We ran DFT (r2SCAN) on cubic Au3Sn (space group Fm-3m, cubic) (remark: without LO-TO splitting) and found that its ω_max(Γ) is 96 cm-1. We ran DFT-PBEsol on rhombohedral Sr2HfPbO6 (space group R3, rhombohedral) (remark: without LO-TO splitting) and found that its ω_max(Γ) is 722 cm-1. When rhombohedral In2Ga5N5Sb2 (space group R3m, rhombohedral) is calculated with SevenNet-0 (machine-learned potential) (remark: without LO-TO splitting), the ω_max(Γ) is 628 cm-1. When tetragonal NbNi2 (space group I4/mmm, tetragonal) is calculated with PET-OMat-S (machine-learned potential) (remark: without LO-TO splitting), the ω_max(Γ) is 232 cm-1. We ran PET-MAD-S 1.6 (machine-learned potential) on monoclinic LaY5Bi6 (space group C2/m, monoclinic) (remark: without LO-TO splitting) and found that its ω_max(Γ) is 141 cm-1. We ran MACE-MPA-0 (machine-learned potential) on tetragonal BaCu2S2 (space group I4/mmm, tetragonal) (sheared by +3.6% between the [001] and [100] axes) (remark: without LO-TO splitting) and found that its ω_max(Γ) is 257 cm-1. We ran PET-MAD-S 1.6 (machine-learned potential) on hexagonal ZrCu2Ga (space group P63/mmc, hexagonal) (remark: without LO-TO splitting) and found that its ω_max(Γ) is 231 cm-1. When tetragonal CoNiAl2 (space group P4/mmm, tetragonal) is calculated with DFT-PBEsol (remark: without LO-TO splitting), the ω_max(Γ) is 385 cm-1. We ran PET-OMat-S (machine-learned potential) on rhombohedral Ga7P2Bi2Sb3 (space group R3m, rhombohedral) (remark: without LO-TO splitting) and found that its ω_max(Γ) is 329 cm-1. When cubic CdSb2 (space group Pa-3, cubic) is calculated with PET-MAD-S 1.6 (machine-learned potential) (remark: without LO-TO splitting), the ω_max(Γ) is 165 cm-1. We ran MACE-MPA-0 (machine-learned potential) on monoclinic Ge3PbC4 (space group Pm, monoclinic) (remark: without LO-TO splitting) and found that its ω_max(Γ) is 812 cm-1. We ran EAM (force field) on Co2Cu3Fe3 (space group Pm) (remark: without LO-TO splitting) and found that its ω_max(Γ) is 287 cm-1. We ran PET-OMAD-S (machine-learned potential) on monoclinic AgZnGaS3 (space group Cm, monoclinic) (remark: without LO-TO splitting) and found that its ω_max(Γ) is 377 cm-1. We ran DFT-PBEsol on wurtzite MgS (space group P63mc, hexagonal) (starting prototype: wurtzite) (remark: doubtful: two programs disagree under PBEsol; without LO-TO splitting) and found that its ω_max(Γ) is 339 cm-1. In experiments on MgS (Fm-3m), the highest zone-centre phonon is 240 cm⁻¹ (infrared spectroscopy). When WNbSi3C5 (space group P3m1) is calculated with PET-OMat-S (machine-learned potential) (remark: without LO-TO splitting), the ω_max(Γ) is 803 cm-1. When rhombohedral Hg3ZnSTe3 (space group R3m, rhombohedral) is calculated with Stillinger-Weber (force field) (remark: without LO-TO splitting), the ω_max(Γ) is 382 cm-1.